Task: estimate the RPBE result for rock salt ZrN.
Answer: volume per atom 12 A^3/atom
Experiment gives it a volume of 11.99 Å³/atom (diffraction).